{"compound": "orthorhombic GaAgSc", "space_group": "Imm2", "method": "DFT-LDA", "energy of formation [eV per atom]": -0.54}
{"compound": "tetragonal Al₂PtW", "space_group": "P4/mmm", "method": "AM05+SOC", "energy of formation [eV per atom]": -0.39}
{"compound": "Ge3S5Se", "space_group": "Cm", "method": "DFT-LDA", "remark": "doubtful: it includes the strain energy of another functional's geometry", "energy of formation [eV per atom]": -0.31}
{"compound": "monoclinic Pb₃SSe₂", "space_group": "C2/c", "method": "PET-OMAD-S (machine-learned potential)", "energy of formation [eV per atom]": -0.53}
{"compound": "hexagonal CaNaAt₃", "space_group": "P6₃/mmc", "method": "r2SCAN meta-GGA", "energy of formation [eV per atom]": -1.54}
{"compound": "tetragonal Fe₂Nb", "space_group": "I4/mmm", "method": "optB88-vdW", "energy of formation [eV per atom]": -0.04, "experiment": "Fe2Nb (P63/mmc): formation enthalpy -61.505 kJ/mol (298 K)"}
{"compound": "ZnGdPtGe2", "space_group": "I-4m2", "method": "SevenNet-l3i5 (machine-learned potential)", "energy of formation [eV per atom]": -0.66}
{"compound": "trigonal Cd₂BeSe₃", "space_group": "P3m1", "method": "MS0", "energy of formation [eV per atom]": -0.61}
{"compound": "Pt2Al3", "space_group": "I4/mmm", "method": "HSE06 hybrid DFT", "energy of formation [eV per atom]": -0.97, "experiment": "Pt2Al3 (P-3m1): formation enthalpy -475 kJ/mol, or -0.9846 eV/atom (quoted from the de Boer and Pretorius compilations)"}
{"compound": "orthorhombic Al₂LuN₃", "space_group": "Imm2", "method": "SevenNet-0+D3(BJ) (machine-learned potential)", "energy of formation [eV per atom]": -1.53}
{"compound": "orthorhombic AgCu₃Sr₂Te₄", "space_group": "C222", "method": "revTPSS", "remark": "doubtful: it includes the strain energy of another functional's geometry", "energy of formation [eV per atom]": -0.61}
{"compound": "orthorhombic Zr₃La", "space_group": "Pmm2", "method": "r2SCAN meta-GGA", "energy of formation [eV per atom]": 0.16}
{"compound": "rhombohedral ordered Mg₀.₂Hg₀.₆Zn₀.₂Te", "space_group": "R3m", "method": "HSE06 hybrid DFT", "energy of formation [eV per atom]": -0.49}
{"compound": "trigonal GaAl₂Pt₉", "space_group": "P3̄m1", "method": "DFT (PBEsol)", "energy of formation [eV per atom]": -0.62}
{"compound": "Li2CdI4", "space_group": "Cmmm", "method": "MACE-MPA-0 (machine-learned potential)", "energy of formation [eV per atom]": -1.07}
{"compound": "cubic CuRhAgSi", "space_group": "F4̄3m", "method": "DFT (PBEsol)", "energy of formation [eV per atom]": -0.14}
{"compound": "rhombohedral PtHfS₂", "space_group": "R3̄m", "method": "rev-vdW-DF2", "energy of formation [eV per atom]": -0.97}
{"compound": "tetragonal InB₃N₄", "space_group": "P4̄m2", "method": "MACE-MPA-0 (machine-learned potential)", "energy of formation [eV per atom]": -0.53}
{"compound": "tetragonal SnAu₂Ag₂Sb", "space_group": "P4mm", "method": "r2SCAN meta-GGA", "energy of formation [eV per atom]": -0.03}
{"compound": "tetragonal copper zinc silicon selenide", "space_group": "I4̄2m", "method": "HSE06 hybrid DFT", "energy of formation [eV per atom]": -0.55}
{"compound": "orthorhombic AuNCO", "space_group": "Cmcm", "method": "r2SCAN+D4", "energy of formation [eV per atom]": 0.38}
{"compound": "tetragonal Fe₂TaZr", "space_group": "P4/mmm", "method": "DFT-LDA", "remark": "doubtful: it includes the strain energy of another functional's geometry", "energy of formation [eV per atom]": -0.23}
{"compound": "orthorhombic Sn₂AgNi₅", "space_group": "Amm2", "method": "optB88-vdW", "remark": "doubtful: it includes the strain energy of another functional's geometry", "energy of formation [eV per atom]": 0.05}
{"compound": "tetragonal TaHf₂CN₂", "space_group": "I4/mmm", "method": "r2SCAN-L", "energy of formation [eV per atom]": -1.47}
{"compound": "ZnB2GeO6", "space_group": "R-3", "method": "TM", "energy of formation [eV per atom]": -2.05}
{"compound": "SnCuP", "space_group": "P-62m", "method": "TM", "remark": "doubtful: it includes the strain energy of another functional's geometry", "energy of formation [eV per atom]": 0.11}
{"compound": "trigonal TlCaO₆I", "space_group": "P312", "method": "r2SCAN meta-GGA", "energy of formation [eV per atom]": -1.20}
{"compound": "tetragonal Zn₂CdS₂Se", "space_group": "I4̄m2", "method": "PET-OMAD-S+D3(BJ) (machine-learned potential)", "energy of formation [eV per atom]": -0.70}
{"compound": "tetragonal Pd₂LaGeSi", "space_group": "I4mm", "method": "SevenNet-l3i5 (machine-learned potential)", "energy of formation [eV per atom]": -0.91}
{"compound": "tetragonal Ca₂Sb", "space_group": "P4/nmm", "method": "HSE06 hybrid DFT", "energy of formation [eV per atom]": -0.86}
{"compound": "YGaCu2Te4", "space_group": "P2/m", "method": "HSE06 hybrid DFT", "energy of formation [eV per atom]": -0.62}
{"compound": "trigonal Zn₄SnTe₅", "space_group": "P3m1", "method": "r2SCAN+rVV10", "energy of formation [eV per atom]": -0.39}